Compound  Symmetry  Case  experimental value  Method  Remark  Result
cubic Ti4N  Pm-3m  -  -  HISS  -  calculated bandgap energy 0.00 eV
tetragonal MgAg4P2  P42/mnm  -  -  r2SCAN+D3(BJ)  -  E_f -0.04 eV/atom
trigonal Ga3NAs2  P3m1  -1.2% biaxial strain in the (10-10) plane  -  r2SCAN  -  density of electronic states g(E) within roughly 0.2 eV on either side of the Fermi level 0.070 states/eV per atom; strain-induced change in total energy 2.320 meV atom⁻¹; mean in-plane stress σ_∥ (positive = tensile) -1.702 GPa
spinel MgV2O4  Fd-3m  +1% biaxial strain in the (001) plane  unstrained MgV2O4 (Fd-3m): volume 10.66 Å³/atom (diffraction)  MACE-MPA-0 (machine-learned potential)  not the ground state  volume 11.5 Å³ per atom
rhombohedral Zn2AlGa3O8  R-3m  -  -  HSE06  -  calculated minimum vertical band gap 4.881 eV
monoclinic BaAu2Sn2  P21/m  -  -  HSE03+SOC  -  calculated bandgap energy 0.00 eV
triclinic In2Si2S3O3  P1  +2% uniaxial strain along [001]  -  B3PW91  -  calculated minimum vertical band gap 3.275 eV
GaAlAsSb  Pmm2  -  -  PET-OMAD-S (machine-learned potential)  -  volume 25.7 Å³ per atom